Computed values

We ran PET-OMAD-S (machine-learned potential) on PbZnSSe (R3m) (remark: doubtful: the cell is unstable against strain in DFT) and found that its shear modulus (Hill average) is 19.80 GPa, its Young's modulus (Hill average) is 54.00 GPa, its elastic constant C11 is 86.06 GPa, its elastic constant C12 is 58.16 GPa, its elastic constant C13 is 51.21 GPa and its elastic constant C33 is 100.3 GPa.

When CoPd (R3̄m) (under biaxial strain of +1.5% in the (101̄0) plane, other dimensions fixed) is calculated with PBEsol, the density of states within about 0.2 eV of the Fermi level is 1.145 states/eV per atom, the mean Fermi velocity is 3.460 10⁵ m/s, the spin polarisation near the Fermi level is -74.39 %, the largest spin moment on one atom is 2.009 μB, the energy relative to the unstrained cell is 8.471 meV/atom and the mean in-plane stress, positive in tension is 6.730 GPa. Experiment gives unstrained CoPd (alloy, Fm-3m) an ordered moment of 2 μB (for Co, neutron diffuse scattering).

When NaNbO3 (Amm2) is calculated with GW (G₀W₀@PBE), the calculated smallest direct gap is 4.327 eV. As measured, NaNbO3 (Pbcm) has a smallest direct gap of 4.45 eV (295 K, spectroscopic ellipsometry).

We ran LDA on γ-titanium monohydride (P4₂/mmc) (at p = 10 GPa) and found that its density of states within about 0.2 eV of the Fermi level is 0.561 states/eV per atom and its mean Fermi velocity is 2.701 10⁵ m/s.

We ran PBE+D3(BJ) on ordered InSe₀.₅S₀.₅ (Pm) (ε_[100] = -3%, uniaxial) and found that its lowest optical phonon at the zone centre (negative if imaginary) is 39.22 cm⁻¹.

When ordered Mg₀.₇₅Zn₀.₂₅O (Pmmm) (ε_[100] = -2%, uniaxial) is calculated with PET-MAD-S 1.6 (machine-learned potential), the volume is 9.3 Å³ per atom.

When PbSrFeBiO₆ (F4̄3m) (at p = 4 GPa) is calculated with HSE06, the largest spin moment on one atom is 3.070 μB.

When Fe2CoPdB2 (Pma2) is calculated with PBEsol, the density is 8.795 g/cm³, the mean distance to the nearest neighbour is 2.146 Å, the lattice constant a is 4.359 Å, the lattice constant b is 5.096 Å, the lattice constant c is 5.077 Å and the mean distance from the Pd site to its 15 nearest neighbours is 2.564 Å.

When ordered In₀.₅Al₀.₅P (P4̄m2) (ε_[001] = -1%, uniaxial) is calculated with B3PW91, the calculated band gap is 2.82 eV. Experimentally, In0.5Al0.5P (alloy, F-43m) has a smallest direct gap of 2.69 eV (film, 5 K).

When ordered In₀.₂₅Ga₀.₇₅N (P4̄m2) (biaxially strained by -1.2% in the (001) plane) is calculated with SevenNet-l3i5 (machine-learned potential), the energy relative to the unstrained cell is 2.235 meV/atom and the mean in-plane stress, positive in tension is -2.383 GPa.

We ran r2SCAN+rVV10 on TaN (P63/mmc) (-4.5% biaxial strain in the (0001) plane, other dimensions held) and found that its calculated band gap is 0.00 eV. Experimentally, unstrained TaN (ε, hexagonal, P-62m) has a band gap of 0 eV (a metal, no gap).

When Pb2TiCrO6 (P4/mmm) is calculated with PET-OMat-S (machine-learned potential), the lowest optical phonon at the zone centre (negative if imaginary) is -134.0 cm⁻¹.

We ran PBE on A15 V₃Al (opposite spins on successive (111) layers) and found that its density of states within about 0.2 eV of the Fermi level is 1.440 states/eV per atom, its largest spin moment on one atom is 0.000 μB and its energy relative to the ferromagnetic start is -7.23 meV per V atom.

We ran PBE on Ga2NP (P3m1) (-3% biaxial strain in the (0001) plane, other dimensions held) and found that its density of states within about 0.2 eV of the Fermi level is 0.089 states/eV per atom, its energy relative to the unstrained cell is 23.23 meV/atom and its mean in-plane stress, positive in tension is -8.117 GPa.

We ran rigid-ion Morse (force field) on BaCaTi₂O₆ (P4/mmm) (ε_[110] = -0.8%, uniaxial) and found that its volume is 12.1 Å³ per atom.

When WTaO₄ (P4̄2₁m) is calculated with HSEsol, the calculated band gap is 0.00 eV.

When L12 PdPt₃ is calculated with LDA, the formation energy is -0.03 eV per atom.

We ran PBE on GaBP₂ (P4̄m2) and found that its formation energy is -0.22 eV per atom.

When Mg₃GaP (Pm3̄m) is calculated with RPBE+SOC, the density of states within about 0.2 eV of the Fermi level is 0.519 states/eV per atom.

We ran r²SCAN on In₂GaAlP₄ (P4̄m2) and found that its lowest optical phonon at the zone centre (negative if imaginary) is 65.58 cm⁻¹.

When InGaO3 (Cm) (+2.4% biaxial strain in the (001) plane) is calculated with PET-OMat-S+D3(BJ) (machine-learned potential), the volume is 12.8 Å³ per atom. As measured, unstrained InGaO3 (P63/mmc) has a volume of 11.42 Å³/atom (diffraction).

When In₂GaAlO₆ (P6̄m2) (ε_[0001] = +2.4%, uniaxial) is calculated with PBEsol, the mean transverse strain is -0.688 %.

When Ta5Ti2Ru7 (P4/mmm) (+0.75% biaxial strain in the (001) plane) is calculated with PBEsol, the density of states within about 0.4 eV of the Fermi level is 0.860 states/eV per atom, the energy relative to the unstrained cell is 1.190 meV/atom and the mean in-plane stress, positive in tension is 1.884 GPa.

We ran PW91 on ordered W₀.₅Mo₀.₅ (Cmme) (biaxially strained by +0.75% in the (001) plane) and found that its calculated band gap is 0.00 eV.

We ran r²SCAN on In4GaAlP6 (Cm) (-3% uniaxial strain along [100]) and found that its calculated band gap is 1.51 eV.

We ran non-SCC DFTB (tight binding) on w-BN (P63mc) (-2.4% biaxial strain in the (0001) plane) and found that its lowest optical phonon at the zone centre (negative if imaginary) is 467.9 cm⁻¹.

We ran GFN1-xTB (tight binding) on TiMoSe₄ (P6̄m2) (ε_[0001] = -0.75%, uniaxial) (remark: doubtful: it relaxed to a cell whose proportions differ from the given one's by over 8%) and found that its density of states within about 0.2 eV of the Fermi level is 0.364 states/eV per atom, its energy relative to the unstrained cell is 0.372 meV/atom and its uniaxial stress, positive in tension is -0.617 GPa.

We ran PET-OMAD-S (machine-learned potential) on hcp niobium metal and found that its volume is 18.0 Å³ per atom. In the lab, Nb (Im-3m) shows a volume of 17.98 Å³/atom (diffraction).

We ran PBEsol on perovskite potassium trifluorozincate (ε_[001] = -1%, uniaxial) (remark: without LO-TO splitting) and found that its highest zone-center phonon is 449 cm⁻¹. When unstrained KZnF3 (cubic perovskite, Pm-3m) is measured, the highest zone-centre phonon is 440 cm⁻¹ (highest of three infrared-active f1u modes, infrared absorption).

When Zr₃Nb₂Al₃ (P6₃/mcm) is calculated with PBEsol, the calculated band gap is 0.00 eV.

We ran PBE on tungsten monocarbide (P6₃mc) and found that its density is 12.83 g/cm³, its mean distance to the nearest neighbour is 1.985 Å, its lattice constant a is 3.124 Å, its lattice constant c is 5.998 Å and its mean distance from the C site to its 4 nearest neighbours is 2.048 Å. When WC (simple hexagonal, P-6m2) is measured, the density is 15.7 g/cm³.

We ran PBE+D3(BJ) on SnPtS₄ (P3̄m1) and found that its elastic constant C33 is 30.76 GPa, its elastic constant C44 is 16.81 GPa, its Poisson's ratio (Hill average) is 0.236 and its hole mass (harmonic mean over directions) is 1.317 m_e.